First-principles data

Within r2SCAN, Ba3Lu2O6 (I4/mmm) is found to have a shear modulus G of 43 GPa.

Within the study of adsorption in HSE06 (starting from r²SCAN's structures), the (100) surface of ZrTi4N (C2/c) is found to have an energy of hydrogen adsorption with the Heyd–Scuseria–Ernzerhof (HSE06) functional of -1.354 eV.

La3InO6 (Cmc21) was studied in r2SCAN (remark: without LO-TO splitting), where its highest Γ-point phonon frequency equals 583 cm-1.

Within r2SCAN, a dilute Ir solute in Ti4MoC5 (R-3m) is found to have a solution energy of Ir relative to its pure element of 1.76 eV, a solution enthalpy ΔH_sol of Ir at the solid solubility limit of 2.15 eV and a relaxation volume of the Ir solute of -0.8 Å³.

Y₃Al₄ (Immm) was studied in r2SCAN, where its formation energy from the elements equals -0.50 eV atom⁻¹.

Sc2Zr3N4 (P-3m1) was studied in PBEsol, where its crystallographic density Dx equals 6.03 g/cc, its formation energy ΔEcp relative to the most competing phases equals 40 meV per atom and its electronic DOS g(EF) equals 0.35 per eV per atom.

Within r2SCAN, GdNi₃AlB (P6/mmm) is found to have an incompressibility of 152 GPa.

Within r2SCAN, Cu₂GaAlO₄ (P3̄m1) is found to have a computed direct gap Eg^dir of 2.65 eV and a computed band gap including spin-orbit coupling of 1.71 eV. In experiments on CuAl0.5Ga0.5O2 (alloy, R-3m), the band gap is 2.84 eV (optical absorption).

Within r2SCAN, the (010) face of Sc₃GeSe₂ (Immm) is found to have a r2SCAN energy change on adsorption of H₂ without dissociation of -0.19 eV.

Within r2SCAN, Ti₄Ta₂C₅ (C2/m) is found to have an incompressibility of 231 GPa.

Within r2SCAN, Mn3Pt12In (P4/mmm) is found to have a V/N of 15.2 Å³/atom.

Within r2SCAN, LiSr₃Pd (P1̄) is found to have an incompressibility of 18 GPa.

The (111) surface of YAlC (Cmcm) was studied in vdW-DF3-opt2, where its surface energy per unit area equals 1.06 J/m².

Cd₂TeSe (P4̄m2) was studied in r²SCAN+rVV10, where its net magnetic moment μ equals 0.00 μB/atom.

The (210) face of La₃Pt₈Ga₃ (Pnnm) was studied in r²SCAN+rVV10, where its surface energy per unit area equals 1.51 J/m².

Al₂BiAs (I4̄2d) was studied in HSE06+D3, where its computed VBM–CBM gap equals 1.49 eV.